Formula	Space group	Theory	Remark	Theoretical band gap [eV]	lab value
ZrBi2O5	No. 62	r2SCANh	-	2.49	-
K2PdO2	Immm	hybrid DFT (HSE06)	-	3.31	-
CdC2O2N2H6I2	No. 2	DD-r2SCANH with spin-orbit coupling	-	5.37	-
Rh2CdO4	No. 62	DFT (r2SCAN)	-	0.85	-
Al5Bi3O12	No. 230	PBE0	-	5.10	-
ordered Mg0.75Cd0.25Se	No. 221	G0W0 with spin-orbit coupling	-	1.00	-
GaZn2AgSe4	No. 121	G0W0 with spin-orbit coupling	-	1.91	-
Ti3Mg2O8	No. 186	hybrid DFT (HSE06)	-	4.39	-
Pb3SrS4	No. 166	G0W0 with spin-orbit coupling	-	1.19	-
AgSi29N40	No. 1	hybrid DFT (HSE06)	-	0.95	-
NaCaMgAlSi4O12	C2	hybrid DFT (HSE06)	-	7.20	-
Ga12ZnSc4	No. 229	DFT (r2SCAN)	-	0.00	-
Nb3S2	No. 139	r2SCAN+rVV10	-	0.00	-
Rb2TeO3	No. 12	DFT (r2SCAN)	-	3.96	-
Ca5Ge3O11	No. 2	hybrid DFT (HSE06)	-	5.23	-
Zn3Ga2Se6	P3m1	r2SCAN+rVV10	-	0.00	-
RbTl3I6O18	No. 2	hybrid DFT (HSE06)	-	3.19	-
Sc12Cu12Sr11BaSe36	No. 44	DFT (r2SCAN)	-	0.93	-
Ir2La4I	No. 166	r2SCAN+rVV10	-	0.00	-
GaO	No. 44	hybrid DFT (HSE06)	-	2.81	-
HfBi4	P4/mcc	r2SCAN+rVV10	-	0.00	-
SnInRh3Se2	No. 166	hybrid DFT (HSE06)	-	0.32	-
Mg2GeSiN4	No. 31	hybrid DFT (HSE06)	-	3.96	-
PdLu2O4	No. 14	hybrid DFT (HSE06)	-	3.29	-
AuSc	No. 221	DFT (r2SCAN)	-	0.00	band gap 0 eV (CsCl type, a metal, no gap)
ZrTa2N	P4/nmm	hybrid DFT (HSE06)	-	0.00	-
Ag3PS4	No. 31	an optimally tuned hybrid with spin-orbit coupling	-	2.64	band gap 2.43 eV (powder, diffuse reflectance)
LaHCl2	P63/mmc	hybrid DFT (HSE06)	-	5.69	-
ZnLuKTe3	No. 63	DD-r2SCANH with spin-orbit coupling	-	2.24	-
Ca3Si2O7	Ima2	hybrid DFT (HSE06)	-	6.43	-
PrCoC2	Cc	DFT (r2SCAN)	4f levels left out	0.00	-
RhGdTe	No. 62	hybrid DFT (HSE06)	-	0.00	-